{"compound": "cubic SrZrO3", "space_group": "Pm-3m", "method": "PBE", "cell volume per atom [Å3/atom]": 14, "experimental value": "SrZrO3 (Pnma): volume 13.79 Å³/atom (diffraction)"}
{"compound": "C2Si5", "space_group": "Imma, #74", "method": "GFN1-xTB (tight binding)", "cell volume per atom [Å3/atom]": 20}
{"compound": "TlBiMo2O6", "space_group": "Pmm2", "system": "+1.5% biaxial strain in the (100) plane", "method": "r²SCAN+rVV10", "cell volume per atom [Å3/atom]": 13}
{"compound": "Ga2AlIn3As6", "space_group": "P31m, #157", "method": "LDA", "cell volume per atom [Å3/atom]": 25}
{"compound": "InGaN2", "space_group": "P63mc", "system": "at 6 GPa", "method": "SevenNet-0 (machine-learned potential)", "cell volume per atom [Å3/atom]": 13}
{"compound": "MnPSe3", "space_group": "R-3, #148", "system": "P = 4 GPa", "method": "rev-vdW-DF2", "cell volume per atom [Å3/atom]": 21}
{"compound": "Ga4In4SSe7", "space_group": "Pm, #6", "method": "CHGNet 0.3.0+D3(BJ) (machine-learned potential)", "cell volume per atom [Å3/atom]": 26}
{"compound": "Ga2AlSbAs2", "space_group": "I-4m2", "method": "LDA", "cell volume per atom [Å3/atom]": 24}
{"compound": "Sn2S3Se", "space_group": "Pm, #6", "method": "vdW-DF2", "cell volume per atom [Å3/atom]": 27}
{"compound": "Al4SbAs3", "space_group": "Amm2, #38", "method": "LDA", "cell volume per atom [Å3/atom]": 24}
{"compound": "zinc-blende AlP", "space_group": "F-43m", "method": "PBE", "cell volume per atom [Å3/atom]": 21}
{"compound": "Mg2CaSb2", "space_group": "P-3m1, #164", "method": "WC", "cell volume per atom [Å3/atom]": 28, "experimental value": "volume 28.51 Å³/atom (diffraction)"}
{"compound": "HCrO2", "space_group": "Cmcm", "method": "r²SCAN", "cell volume per atom [Å3/atom]": 8, "experimental value": "HCrO2 (Pmn21): volume 7.82 Å³/atom (diffraction)"}
{"compound": "half-Heusler BiNiY", "method": "PBE", "cell volume per atom [Å3/atom]": 23}
{"compound": "NiPtSi2", "space_group": "Pmn2_1, #31", "system": "uniaxial [100] strain of +2%", "method": "PET-OMAD-S (machine-learned potential)", "cell volume per atom [Å3/atom]": 13}
{"compound": "Cu3Ni2", "space_group": "C2/m, #12", "system": "ε_biax = -2% in the (001) plane", "method": "EAM (force field)", "cell volume per atom [Å3/atom]": 11}
{"compound": "Ga2Zr3", "space_group": "P4/mbm, #127", "system": "ε_biax = +0.75% in the (001) plane", "method": "PBEsol", "cell volume per atom [Å3/atom]": 19, "experimental value": "unstrained Ga2Zr3 (P4/mbm): volume 19.94 Å³/atom (diffraction)"}
{"compound": "Nb4TaZrN6", "space_group": "C2/m, #12", "system": "P = 5 GPa", "method": "PET-OMat-S (machine-learned potential)", "cell volume per atom [Å3/atom]": 11}
{"compound": "SnCl2", "space_group": "P-3m1", "method": "LDA", "cell volume per atom [Å3/atom]": 27, "experimental value": "SnCl2 (Pnma): volume 26.49 Å³/atom (diffraction)"}
{"compound": "Cr3NiCaO8", "space_group": "R-3m, #166", "method": "PBE+U", "cell volume per atom [Å3/atom]": 13}
{"compound": "Zr3PbBa2O9", "space_group": "P4/mmm, #123", "system": "P = 5 GPa", "method": "r²SCAN", "cell volume per atom [Å3/atom]": 14}
{"compound": "Al2Ga2AsSb3", "space_group": "R3m, #160", "system": "ε_biax = -1% in the (0001) plane", "method": "PBEsol", "cell volume per atom [Å3/atom]": 27}
{"compound": "Sn3FeZr5", "space_group": "P6_3/mcm, #193", "method": "PBE", "cell volume per atom [Å3/atom]": 21}
{"compound": "SnBi2PbO6", "space_group": "P4/mmm, #123", "system": "P = 1.5 GPa", "method": "PBEsol", "cell volume per atom [Å3/atom]": 16}
{"compound": "Ga2AlN3", "space_group": "P63mc", "method": "LDA", "cell volume per atom [Å3/atom]": 11}
{"compound": "InGa2AlAs4", "space_group": "Cm", "system": "+0.75% uniaxial strain along [001]", "method": "LDA", "cell volume per atom [Å3/atom]": 24}
{"compound": "Al3PAsSb", "space_group": "P3m1", "method": "PET-OMat-S (machine-learned potential)", "cell volume per atom [Å3/atom]": 25}
{"compound": "Ru2MoHfN2", "space_group": "P4mm, #99", "method": "PBE", "cell volume per atom [Å3/atom]": 13}
{"compound": "Mo4SeTe7", "space_group": "P3m1, #156", "method": "rVV10", "cell volume per atom [Å3/atom]": 26}
{"compound": "Pd", "method": "optB88-vdW", "cell volume per atom [Å3/atom]": 15, "experimental value": "volume 14.71 Å³/atom (diffraction)"}
{"compound": "Al2Ce2GeSi", "space_group": "Imm2, #44", "system": "uniaxial [001] strain of -2%", "method": "PBE", "cell volume per atom [Å3/atom]": 22}
{"compound": "CdMgTe2", "space_group": "P3m1, #156", "method": "PBE", "cell volume per atom [Å3/atom]": 35}